Computed values

| Compound | Symmetry | System | Method | Cell length a [Å] | b-axis length [Å] | c lattice constant [Å] | ρ_calc [g/cm^3] | Mean distance to the closest neighbouring atom [Å] | min. Cs–1NN distance [Å] | expt. |
|---|---|---|---|---|---|---|---|---|---|---|
| Cs2PbO3 | Cmc21, orthorhombic | at 1 GPa | PBEsol | 11.21 | 7.666 | 6.048 | 6.657 | 2.373 | 2.893 | Cs2PbO3 (Cmc21): a = 11.32, b = 7.84, c = 6.05 Å (on the paper's own axes) |
| CsAlSeTe | Fmmm, orthorhombic | +3% uniaxial strain along [010] | PBE | 6.990 | 12.79 | 12.99 | 4.190 | 2.771 | 3.495 | - |